Calculated properties

| Formula | Space group | System | Functional | Remark | Result | experimental value |
|---|---|---|---|---|---|---|
| SrBa₂Sb₂ | P3̄m1, no. 164 | constrained to the Ba₂SrBi₂ lattice | DFT-PBEsol | - | calculated smallest direct gap 0.487 eV | - |
| Ba₂N₂H | C2/c, no. 15 | (001)-plane biaxial strain: +2% | vdW-DF2 | - | density of states within about 0.2 eV of the Fermi level 0.487 states/eV per atom; energy relative to the unstrained cell 2.221 meV/atom; mean in-plane stress, positive in tension 0.664 GPa | - |
| Zn₃AuPd₂ | P4/mmm, no. 123 | under 10 GPa pressure | DFT-HSE06 | - | lowest optical phonon at the zone centre (negative if imaginary) 71.67 cm⁻¹ | - |
| ZrHf₃CN₂ | I4mm, no. 107 | constrained to the Hf₃NbCN₂ lattice | HSEsol | - | calculated band gap 0.0 eV | - |
| D022 Al₃V | I4/mmm, no. 139 | (110)-plane biaxial strain: +0.5% | PBEsol+DMFT | - | largest lasting moment of a d shell in the paramagnet 0.155 μB; largest instantaneous moment of a d shell 1.850 μB; mass enhancement of the quasiparticles 1.265 | - |
| TiMo₂Si₃ | Amm2, no. 38 | - | MACE-MPA-0 (machine-learned potential) | - | lowest optical phonon at the zone centre (negative if imaginary) 104.0 cm⁻¹ | - |
| Li2MgBr2Cl2 | Cmmm | - | PET-OMat-S (machine-learned potential) | - | transverse speed of sound in a polycrystal 1.910 km/s; elastic Debye temperature 226.4 K | - |
| Sc₂S₃ | Pbcn, no. 60 | - | MACE-MPA-0 (machine-learned potential) | - | lowest optical phonon at the zone centre (negative if imaginary) 43.07 cm⁻¹ | - |
| InRu₂Hf | Immm, no. 71 | - | MACE-MPA-0 (machine-learned potential) | - | volume 17 Å³/atom | - |
| Sn₃InAu₄ | Pmm2, no. 25 | constrained to the Au₄AgSn₃ lattice | optPBE-vdW | - | density of states within about 0.2 eV of the Fermi level 0.353 states/eV per atom | - |
| Co₃FeCa₂Si₂P₂ | C2, no. 5 | (001)-plane biaxial strain: -1.2% | DFT-PBEsol | - | lowest optical phonon at the zone centre (negative if imaginary) 172.3 cm⁻¹ | - |
| Zn₄MgSe₃Te₂ | R3m, no. 160 | - | DFT-PBEsol | - | volume 25 Å³/atom | - |
| Zn₂Cd₆SSe₇ | P3m1, no. 156 | +4.5% biaxial strain in (0001), no Poisson relaxation | BEEF-vdW | - | energy relative to the unstrained cell 29.95 meV/atom; mean in-plane stress, positive in tension 3.624 GPa | - |
| Al₄BAs₃P₂ | R3m, no. 160 | - | PET-OMat-S (machine-learned potential) | without LO-TO splitting | highest zone-center phonon 625 cm-1 | - |
| MoSTe | F4̄3m, no. 216 | - | DFT-HSE06 | - | density of states within about 0.4 eV of the Fermi level 0.508 states/eV per atom | - |
| CoPdNiCs₂S₄ | C2/m, no. 12 | - | r²SCAN0 | - | calculated band gap 3.2 eV | - |
| GaMnGe | P4/nmm, no. 129 | ε = -2.4% along [100], all other strain components zero | DFT-HSE06 | - | magnetic moment 1.2 μB/atom | unstrained GaMnGe (Cu2Sb type, P4/nmm): saturation moment per atom 0.553 μB |
| In₂LuS₄ | Imma, no. 74 | - | DFT-HSE06 | - | calculated band gap 0.0 eV | - |
| Sr₃Ba₃As₂PBr₃ | Cm, no. 8 | (010)-plane biaxial strain: +2.4% | SevenNet-0 (machine-learned potential) | - | volume 37 Å³/atom | - |
| FeB₂ | R3̄m, no. 166 | - | DFT-r2SCAN | - | volume 7 Å³/atom | FeB2 (P6/mmm): volume 8.12 Å³/atom (diffraction) |
| GaIBr | C2/m, no. 12 | - | TM | doubtful: it includes the strain energy of another functional's geometry | formation energy -0.8 eV/atom | - |
| GaTlSSe | P6₃mc, no. 186 | (0001)-plane biaxial strain: +3.6% | rVV10 | without LO-TO splitting | highest zone-center phonon 232 cm-1 | - |
| Zn₂Pt₂AgLa | Cccm, no. 66 | - | vdW-DF3-opt1 | - | density of states within about 0.4 eV of the Fermi level 0.439 states/eV per atom | - |
| NbTa₂Sb | Ama2, no. 40 | - | DFT-PBEsol | - | bulk modulus 197 GPa | - |
| RhAg2Zn4 | I4/mmm | - | PET-OMat-S (machine-learned potential) | - | shear modulus (Hill average) 42.50 GPa; Young's modulus (Hill average) 111.5 GPa; elastic constant C11 159.7 GPa; elastic constant C12 53.33 GPa; elastic constant C13 82.74 GPa; elastic constant C33 132.4 GPa | - |
| HfSi | P6₃/mmc, no. 194 | - | DFT-PBEsol | - | density of states within about 0.2 eV of the Fermi level 0.164 states/eV per atom; Drude plasma energy (mean over directions) 2.151 eV; Drude plasma energy (in the basal plane) 1.652 eV; Drude plasma energy (along c) 2.903 eV; resistivity times mean free path, ρλ (mean over directions) 57.91 10⁻¹⁶ Ω m²; resistivity times mean free path, ρλ (in the basal plane) 86.08 10⁻¹⁶ Ω m² | - |
| B1 CdO | - | (001)-plane biaxial strain: +2.4% | DFT-HSE06 | - | volume 13 Å³/atom | unstrained CdO (Fm-3m): volume 12.94 Å³/atom (diffraction) |
| AlTi₂C | R3̄m, no. 166 | (112̄0)-plane biaxial strain: -1% | DFT-PBEsol | - | lowest optical phonon at the zone centre (negative if imaginary) 183.8 cm⁻¹ | - |
| CrB-type ZrSi | - | - | DFT (LDA) | without LO-TO splitting | highest zone-center phonon 410 cm-1 | - |
| ZrTiAs2 | P-3m1 | - | DFT (LDA) | - | formation energy -0.9 eV/atom | - |
| Ru₂SrO₆ | P3̄1m, no. 162 | +1.6% biaxial strain in (101̄0), no Poisson relaxation | HISS | doubtful: the cells may differ in a second way, such as a distortion that only some of them made, so their differences needn't come from the stated change | energy relative to the unstrained cell -49.66 meV/atom; mean in-plane stress, positive in tension 1.695 GPa | - |
| Ti5Ir | P4/mmm | - | DFT-HSE06 | - | bulk modulus 147 GPa | - |